BaSr2Ti3O9 (P4/mmm) by DFT-PBEsol => a-axis length 3.926 Å, c-axis lattice parameter 11.78 Å, mass density 5.490 g cm⁻³, ⟨d_NN⟩ 2.115 Å
Co2Pd (P-3m1) by DFT-PBE => a-axis length 2.632 Å, c-axis lattice parameter 6.314 Å, mass density 9.831 g cm⁻³, ⟨d_NN⟩ 2.502 Å
Pb2SSe (R-3m) by DFT-PBE => a-axis length 4.316 Å, c-axis lattice parameter 21.14 Å, mass density 7.675 g cm⁻³, ⟨d_NN⟩ 3.033 Å, smallest first-neighbour distance of lead 3.014 Å, maximum first-shell bond length around lead 3.091 Å
ordered In0.5Ga0.25Al0.25Sb0.25As0.75 (Cm), uniaxial strain ∥ [100]: -1.5% by DFT-PBEsol => a-axis length 13.88 Å, b 4.243 Å, c-axis lattice parameter 7.362 Å, mass density 5.231 g cm⁻³, ⟨d_NN⟩ 2.538 Å, smallest first-neighbour distance of aluminum 2.447 Å
ordered ScIn0.5Ga0.5O3 (R3) by DFT (r2SCAN) => a-axis length 5.301 Å, c-axis lattice parameter 14.20 Å, mass density 5.338 g cm⁻³, ⟨d_NN⟩ 2.028 Å
Pt6TaGeSi (P-6) by DFT-PBEsol => a-axis length 6.944 Å, c-axis lattice parameter 3.322 Å, mass density 17.38 g cm⁻³, ⟨d_NN⟩ 2.511 Å
ordered ScIn0.5Al0.5O3 (R3) by DFT (r2SCAN) => a-axis length 5.257 Å, c-axis lattice parameter 13.87 Å, mass density 4.918 g cm⁻³, ⟨d_NN⟩ 1.982 Å, smallest first-neighbour distance of scandium 2.046 Å, maximum first-shell bond length around scandium 2.202 Å
CdAuP3 (C2/m), -3% (010) biaxial strain by DFT-PBEsol => a-axis length 6.084 Å, b 15.10 Å, c-axis lattice parameter 4.702 Å, mass density 7.010 g cm⁻³, ⟨d_NN⟩ 2.302 Å, smallest first-neighbour distance of phosphorus 2.188 Å
rock-salt ScN (Fm-3m), pressure: 15 GPa by DFT (r2SCAN) => a-axis length 4.417 Å, mass density 4.544 g cm⁻³, ⟨d_NN⟩ 2.209 Å, smallest first-neighbour distance of nitrogen 2.209 Å, maximum first-shell bond length around nitrogen 2.209 Å, ΔV/V_0 -6.035 % [observed: ScN (B1, Fm-3m) at ambient pressure: density 4.21 g/cm³; ScN (rocksalt, Fm-3m) at ambient pressure: a = 4.502 Å]
Li13Sn5 (P-3m1), uniaxial strain ∥ [1-100]: +1.6% by DFT (r2SCAN) => a-axis length 4.737 Å, c-axis lattice parameter 17.05 Å, mass density 3.465 g cm⁻³, ⟨d_NN⟩ 2.801 Å, smallest first-neighbour distance of lithium 2.765 Å, maximum first-shell bond length around lithium 3.443 Å [observed: unstrained Li13Sn5 (P-3m1): a = 4.7, c = 17.12 Å (diffraction), density 3.46 g/cm³]
ZrReFe (Amm2) by DFT-PBE => a-axis length 8.383 Å, b 5.146 Å, c-axis lattice parameter 8.947 Å
schuetteite (Hg3SO6) (P3121) by r2SCAN+D3(BJ) => a-axis length 7.097 Å, c-axis lattice parameter 10.01 Å, mass density 8.328 g cm⁻³, ⟨d_NN⟩ 1.790 Å, smallest first-neighbour distance of oxygen 1.474 Å, maximum first-shell bond length around oxygen 2.137 Å [observed: a = 7.07, c = 10.05 Å (schuetteite), density 8.36 g/cm³ (schuetteite, calculated from cell, X-ray cell)]
InSbSe2Te (R3m) by PBE+D3(BJ) => a-axis length 4.121 Å, c-axis lattice parameter 28.05 Å, mass density 6.305 g cm⁻³, ⟨d_NN⟩ 2.853 Å, smallest first-neighbour distance of selenium 2.811 Å, maximum first-shell bond length around selenium 3.005 Å
ilmenite-type MnNiO3 (R-3), -0.8% biaxial strain in the (11-20) plane by DFT-PBEsol => a-axis length 4.818 Å, c-axis lattice parameter 13.24 Å, mass density 6.006 g cm⁻³, ⟨d_NN⟩ 1.870 Å, smallest first-neighbour distance of manganese 1.852 Å, maximum first-shell bond length around manganese 1.937 Å [observed: unstrained MnNiO3 (ilmenite, R-3): a = 4.901 Å (298 K)]
10H-ZnS (P63mc), +3% uniaxial strain along [11-20] by DFT-PBEsol => a-axis length 3.780 Å, c-axis lattice parameter 30.75 Å, mass density 4.167 g cm⁻³, ⟨d_NN⟩ 2.321 Å, smallest first-neighbour distance of sulfur 2.320 Å, maximum first-shell bond length around sulfur 2.337 Å [observed: unstrained ZnS (phase not stated): density 4.09 g/cm³ (300 K); unstrained ZnS (wurtzite 10H, P63mc): a = 3.824, c = 31.2 Å]
CsTe2O6 (R-3m), -1% (11-20) biaxial strain by DFT-PBEsol (remark: doubtful: the cells may differ in a second way, such as a distortion that only some of them made, so their differences needn't come from the stated change) => a-axis length 7.312 Å, c-axis lattice parameter 18.14 Å, mass density 5.681 g cm⁻³, ⟨d_NN⟩ 2.106 Å, smallest first-neighbour distance of oxygen 1.960 Å, maximum first-shell bond length around oxygen 1.990 Å [observed: unstrained CsTe2O6 (R-3m): a = 7.292, c = 18.332 Å]